Computed values

According to r2SCAN+rVV10, BaAgSbSe3 (space group C2/c) has a calculated band gap of 1.29 eV. According to r2SCAN meta-GGA, FePtAl (space group Cmcm, orthorhombic) has a resistivity times mean free path along worst axis of 23.6 ×10⁻¹⁶ Ω m² and a spin polarisation of current of 30 %. At the r2SCAN+rVV10 shifted to the HSE06 gap level, C16H14N4OS (space group P-1, triclinic) shows a refractive index at long wavelengths of 1.82, an electronic permittivity of 3.30, a refractive index at 589 nm of 1.87, a birefringence at long wavelengths of 0.184, a birefringence at 589 nm of 0.211 and a Abbe number of 21. At the r2SCAN meta-GGA level, Zr2TaIr3 (space group Immm, orthorhombic) shows a bulk modulus of 222 GPa. According to r2SCAN meta-GGA, Au5Ge2 (space group C2/c, monoclinic) has a mean Bader basin volume (Au) of 20.4 Å³ and a mean Bader basin volume (Ge) of 15.5 Å³. According to r2SCAN meta-GGA, FeNi4 (space group I4/m, tetragonal) has a net moment of 1.16 μB per atom. Experimentally, Fe0.2Ni0.8 (alloy, Fm-3m) has a saturation moment per atom of 1.03 μB (magnetisation). At the r2SCAN meta-GGA level, Mn6CN (space group R-3, rhombohedral) shows a resistivity times mean free path along worst axis of 19.9 ×10⁻¹⁶ Ω m². At the r2SCAN meta-GGA level, Ti3TaN4 (space group Pm-3m, cubic) shows a nearest neighbours (Ta–N) of 2.14 Å and a nearest neighbours (Ti–N) of 2.14 Å. At the r2SCAN meta-GGA level, YMnSi (space group P4/nmm) shows a plasma frequency of 0.91 eV, a rms Fermi velocity of 1.30 ×10⁵ m/s, a resistivity times mean free path of 83.0 ×10⁻¹⁶ Ω m², a lowest plasma frequency of 0.83 eV, a highest plasma frequency of 1.05 eV and a resistivity times mean free path along best axis of 64.2 ×10⁻¹⁶ Ω m². According to r2SCAN meta-GGA, Hf6PdGe2 (space group P-62m, hexagonal) has a field gradient Vzz (Pd) of 19.5 ×10²¹ V/m², a field gradient's asymmetry (Pd) of 0.00, a quadrupole coupling size (Pd) of 311 MHz, a highest NQR line (Pd) of 93.2 MHz, a field gradient Vzz (Ge) of 4.27 ×10²¹ V/m² and a field gradient's asymmetry (Ge) of 0.00. According to GW (G0W0 from r2SCAN), Ge4Se3S (space group Pmn21) has a calculated band gap of 1.24 eV. As measured, GeS0.25Se0.75 (alloy, Pnma) has a band gap of 1.27 eV (nanostructure, diffuse reflectance). According to r2SCAN meta-GGA, La2OsAgC (space group P4/mmm, tetragonal) has a colour CIELAB (L*) of 77, a colour CIELAB (a*) of 6, a colour CIELAB (b*) of 7 and a colour CIELAB (C*) of 9. According to r2SCAN+rVV10 shifted to the HSE06 gap, RbKMnS3 (space group P-1, triclinic) has a calculated onset above band gap of 0.11 eV, an onset of direct absorption at 10 per μm of 1.79 eV, a direct absorption at 589 nm of 1.9 per μm and an efficiency of an ideal solar cell 0.5 μm thick by direct absorption of 27.6 %. According to HSE06 hybrid DFT, CsBa2Co2F11 (space group I-4m2, tetragonal) has a calculated band gap of 4.14 eV. According to HSE06 hybrid DFT, Hg(PF6)Cl (space group C2, monoclinic) has a calculated least direct gap of 3.83 eV, a calculated band gap with spin-orbit coupling of 3.64 eV and a calculated least direct gap with spin-orbit coupling of 3.80 eV. At the r2SCAN+rVV10 level, Ba2YTe3 (space group C2/m, monoclinic) shows an elastic constant (C44) of 36.5 GPa, an elastic constant (C55) of 36.4 GPa, an elastic constant (C66) of 25.2 GPa, an elastic constant (C15) of -15.8 GPa, an elastic constant (C25) of 16.5 GPa and an elastic constant (C35) of 0.4 GPa. At the r2SCAN meta-GGA level, Sc4NiSi8 (space group Pmm2, orthorhombic) shows a field gradient Vzz (Ni) of -0.81 ×10²¹ V/m², a field gradient's asymmetry (Ni) of 0.83, a quadrupole coupling size (Ni) of 3.16 MHz and a highest NQR line (Ni) of 1.75 MHz. According to HSE06 hybrid DFT, ZrTiCo2Sb2 (space group Pm, monoclinic) has a calculated band gap of 1.45 eV. At the r2SCAN+rVV10 level, CsNbS6 (space group Cc, monoclinic) shows a mean Bader charge (Cs) of 0.84 e, a mean Bader charge (Nb) of 1.90 e and a mean Bader charge (S) of -0.46 e. At the r2SCAN+rVV10 level, Hf2Te3 (space group C2/m, monoclinic) shows a resistivity times mean free path along worst axis of 101 ×10⁻¹⁶ Ω m². According to r2SCAN meta-GGA, Co3Ni (space group Pm-3m, cubic) has an interband ε2 (0.5 eV) of 72, an interband ε2 (0.75 eV) of 41, an interband ε2 (1 eV) of 35, an interband ε2 (1.25 eV) of 24, an interband ε2 (1.5 eV) of 22 and an interband ε2 (2 eV) of 17. At the r2SCAN meta-GGA level, Pd4GaSn2 (space group P1, triclinic) shows an electrons per atom (filled shells, Pd 4d) of 9.3, a band centre from the Fermi level (filled shells, Pd 4d) of -3.37 eV, an electrons per atom (filled shells, Ga 4s) of 1.2, a band centre from the Fermi level (filled shells, Ga 4s) of -7.01 eV, an electrons per atom (filled shells, Ga 4p) of 2.1 and a band centre from the Fermi level (filled shells, Ga 4p) of -3.81 eV. According to r2SCAN meta-GGA, Ti6C2O2N (space group C2/m) has an energy of formation of -1.83 eV per atom. At the r2SCAN meta-GGA level, Rb2Ni2CoS4 (space group Fmmm) shows an effective density of valence states at 300 K of 2e+20 per cm³, a distance to the next valence band of its spin of 0.67 eV and a distance to the valence top of the other spin of 0.54 eV.